Computed values

Crystal, Space group, Functional, Result, lab value
molybdenum platinum boride (Mo4PtB4), "P-4m2, No. 115", PBE, ΔE_f -0.44 eV/atom, -
LiIrZn2, Fm-3m, r²SCAN, net magnetic moment μ 0.00 μB/atom, -
MoNiSiP, "Pnma, No. 62", PBE, density 6.69 g/cc; decomposition energy (negative if stable) 24 meV/atom; E_coh 5.35 eV/atom; electronic DOS g(E_F) 0.31 per eV per atom, -
lithium magnesium vanadium oxide (LiMgVO4), "I-4, No. 82", r²SCAN+D3, theoretical band gap 4.15 eV, "LiMgVO4 (Cmcm): band gap 3.43 eV (powder, UV-Vis diffuse reflectance)"